DFT results

WC gives CdZnSe2 (11-20) (R3m, No. 160) (4.1 Å film) a conduction band minimum below the vacuum level of 3.50 eV. PBE predicts that Cd2HgS2Se (11-20) (P3m1, No. 156) (8.6 Å film) has a conduction band minimum below the vacuum level of 4.57 eV. PBE predicts that ZnSe (110) (4.1 Å film) has a conduction band minimum below the vacuum level of 3.43 eV. In the lab, it shows an electron affinity of 4.12 eV ((110) face, photoemission ionisation energy minus band gap). r²SCAN predicts that GaAlN2 (010) (Cm, No. 8) (7.9 Å film) has a conduction band minimum below the vacuum level of 3.41 eV. PBE+D3(BJ) predicts that a sheet of Au2SO4 (Fddd) (1 layer) has a conduction band minimum below the vacuum level of 4.15 eV. r2SCAN+rVV10 gives a sheet of V2ClF2Br3 (remark: doubtful) a conduction band minimum below the vacuum level of 6.12 eV. PBE predicts that Ga2AlP2As (11-20) (P3m1, No. 156) (5.9 Å film) has a conduction band minimum below the vacuum level of 4.91 eV. PBEsol gives ZrTiO4 (001) (P21, No. 4) (5.1 Å film) a conduction band minimum below the vacuum level of 1.82 eV. PBE gives LiF (110) (10.1 Å film) a conduction band minimum below the vacuum level of 1.09 eV. Experimentally, LiF (Fm-3m) has an electron affinity of 1 eV (nanostructure, 15 nm nanocrystalline film on Si(001), not epitaxial, (e). HSE06@PBE predicts that a neutral vacancy on the Te sublattice (next to 1 Bi and 2 Sb) in a sheet of BiSbTe3 (20-atom cell) (remark: doubtful) has a conduction band minimum below the vacuum level of 4.31 eV. r²SCAN gives the (001) facet of neighborite (NaMgF3) (5.3 Å film) a conduction band minimum below the vacuum level of 1.63 eV. PBE0@PBE gives Cd2Zn2Se3Te (010) (Cm, No. 8) (6.3 Å film) a conduction band minimum below the vacuum level of 3.19 eV. rVV10 gives a sheet of beta-MgCl2 (P-3m1, No. 164) (3 layers) a conduction band minimum below the vacuum level of 2.75 eV. r²SCAN gives ferroelectric LiNbO3 (11-20) (10.3 Å film) a conduction band minimum below the vacuum level of 3.65 eV. As measured, LiNbO3 (R3c) has an electron affinity of 1.5 eV. LDA gives the (001) surface of monoclinic HfO2 (P21/c) (7.9 Å film) a conduction band minimum below the vacuum level of 3.44 eV. As measured, HfO2 (phase not stated) has an electron affinity of 2.7 eV. PBE predicts that Ga3As2Sb (11-20) (P3m1, No. 156) (8.4 Å film) has a conduction band minimum below the vacuum level of 3.92 eV. r²SCAN predicts that Ga2NAs (100) (Pmn21, No. 31) (3.6 Å film) has a conduction band minimum below the vacuum level of 3.33 eV. PBEsol gives NaSb (001) (P21/c, No. 14) (11.0 Å film) a conduction band minimum below the vacuum level of 2.69 eV. r2SCAN0 predicts that Pb4S2SeTe (11-20) (R3m, No. 160) (6.6 Å film) has a conduction band minimum below the vacuum level of 3.48 eV. vdW-DF-cx gives CdHgZn2S4 (11-20) (P3m1, No. 156) (10.0 Å film) a conduction band minimum below the vacuum level of 4.05 eV. PBE+D3(BJ) predicts that a sheet of Hf2ZrSe6 (C2/m, No. 12) (2 layers) has a conduction band minimum below the vacuum level of 5.11 eV. r²SCAN predicts that Si (111) (12.6 Å film, hydrogen-capped) has a conduction band minimum below the vacuum level of 3.71 eV. PBE predicts that the (11-20) surface of GaAlO3 (R-3) (7.4 Å film) has a conduction band minimum below the vacuum level of 4.82 eV. HSEsol gives HgSO4 (100) (Pmn21, No. 31) (13.1 Å film) a conduction band minimum below the vacuum level of 5.56 eV. SCAN predicts that Ga3P2As (010) (Imm2, No. 44) (17.8 Å film) has a conduction band minimum below the vacuum level of 4.17 eV. PBE+D3 gives a sheet of Bi2Te2Se (R-3m, No. 166) (3 layers) a conduction band minimum below the vacuum level of 4.62 eV. PBEsol gives CdHgSe2 (11-20) (P3m1, No. 156) (4.3 Å film) a conduction band minimum below the vacuum level of 3.91 eV. PBEsol gives Hg4ZnTe5 (11-20) (R3m, No. 160) (9.1 Å film) a conduction band minimum below the vacuum level of 4.19 eV. LAK gives NbP (110) (I41md, No. 109) (5.9 Å film) a conduction band minimum below the vacuum level of 3.78 eV. PBE predicts that Hg2SeTe (11-20) (P3m1, No. 156) (4.6 Å film) has a conduction band minimum below the vacuum level of 3.90 eV. PBE+U predicts that CoAlO3 (11-20) (R-3, No. 148) (7.2 Å film) has a conduction band minimum below the vacuum level of 5.55 eV. PBE0@PBE gives NaYF4 (11-20) (R-3m, No. 166) (7.9 Å film) a conduction band minimum below the vacuum level of 0.87 eV.